27R-silicon carbide (R3m) (+2% [1-100] uniaxial strain, lateral dimensions fixed) was studied in LDA, where its mean electron mass equals 0.38 m_e. Measurements on unstrained SiC (phase not stated) find an electron mass of 0.6 m_e (mean value). Within rVV10, Y3In5N8 (Cmm2) (+1.2% isotropic strain within the (001) plane) is found to have a mean electron mass of 0.17 m_e. MnTi2SnO6 (R3) (+1.5% isotropic strain within the (0001) plane) was studied in GGA-PBEsol (remark: doubtful: the k-points may have missed a band edge, or a crossing of bands), where its mean electron mass equals 2.93 m_e. Ba2ZrTiO6 (P4/mmm) was studied in optB88-vdW (remark: doubtful), where its mean electron mass equals 0.69 m_e. pyrochlore scandium disilicate (Fd-3m) (under an applied pressure of 6 GPa) was studied in r²SCAN, where its mean electron mass equals 1.77 m_e. Within r²SCAN, PbGe3SSe3 (R3m) is found to have a mean electron mass of 0.29 m_e. MgZn4O5 (R3m) was studied in BLYP, where its mean electron mass equals 0.20 m_e. Al4SiO8 (C2/m) (under an applied pressure of 1.5 GPa) was studied in GGA-PBEsol, where its mean electron mass equals 0.40 m_e. Within mBJ, TiSi4C5 (R3m) (+2% isotropic strain within the (0001) plane) is found to have a mean electron mass of 0.75 m_e. ordered In0.25Al0.75P (R3m) was studied in WC, where its mean electron mass equals 0.33 m_e. Within GGA-PBE, CdHg5Te6 (C2) (+1% isotropic strain within the (001) plane) is found to have a mean electron mass of 0.38 m_e. CsAuSe (Cmcm) was studied in GGA-PBEsol, where its mean electron mass equals 0.35 m_e. hexagonal cadmium selenide (-2.4% isotropic strain within the (0001) plane) was studied in LDA (VWN) (remark: doubtful: the gap is so narrow that the bands may be inverted), where its mean electron mass equals 0.03 m_e. In the lab, unstrained CdSe (wurtzite, P63mc) shows an electron mass of 0.13 m_e (300 K). H4CaMgO4 (C2/m) was studied in LDA+U, where its mean electron mass equals 0.45 m_e. Sr4PtO6 (R-3c) (-2% uniaxial strain along [1-100]) was studied in GGA-PBEsol (remark: doubtful), where its mean electron mass equals 2.11 m_e. Within GGA-PBEsol, ordered Si0.5Ge0.5 (R3m) is found to have a mean electron mass of 0.26 m_e. cubic cesium hexafluoroaluminate (ε_[111] = +1%, uniaxial) was studied in GGA-PBE, where its mean electron mass equals 0.44 m_e. Within rev-vdW-DF2, Cs2S (cesium sulfide) (P4_2/mnm) is found to have a mean electron mass of 0.38 m_e. Within revPBE, LuScCl6 (R3) (remark: doubtful) is found to have a mean electron mass of 4.55 m_e. Within rev-vdW-DF2, Ga2TeSe (P3m1) (remark: doubtful: the gap is so narrow that the bands may be inverted) is found to have a mean electron mass of 0.10 m_e. Within LDA, In2PBr (R3m) is found to have a mean electron mass of 0.22 m_e. Within TPSS, GaAlAs2 (Cm) (+1.6% uniaxial strain along [100]) is found to have a mean electron mass of 0.08 m_e. ordered Hg0.5Zn0.5S (Cm) (ε_[010] = -3%, uniaxial) was studied in LDA, where its mean electron mass equals 0.08 m_e. Within GGA-PBE, InGaO3 (C2/m) (at 16 GPa) is found to have a mean electron mass of 0.21 m_e. Within GGA-PBEsol, H2TaNbO6 (R3) is found to have a mean electron mass of 0.69 m_e. Within vdW-DF-cx, SnGeO3 (C2/m) ((001) plane strained biaxially by +1.5%, remaining dimensions unchanged) is found to have a mean electron mass of 0.48 m_e. Within r²SCAN+rVV10, beta-BiI (C2/m) is found to have a mean electron mass of 0.17 m_e. In experiments on BiI (C2/m), the electron mass is 0.15 m_e (2.6e+18 carriers per cm³, in the basal plane, Shubnikov-de Haas cyclotron mass). Within LDA, In2GaAlO6 (Cm) (+2.25% [010] uniaxial strain, lateral dimensions fixed) is found to have a mean electron mass of 0.23 m_e. Within GGA-PBEsol, SrCaSn2O6 (Fm-3m) is found to have a mean electron mass of 0.20 m_e. LiLa4CuO8 (Cmmm) was studied in LDA, where its mean electron mass equals 2.88 m_e. Au2ZnSiS4 (I-42m) (under an applied pressure of 4 GPa) was studied in r²SCAN, where its mean electron mass equals 0.16 m_e. Within r²SCAN+rVV10, WMoS3Se (Cm) (+3% biaxial strain in the (100) plane, other dimensions held) is found to have a mean electron mass of 0.49 m_e.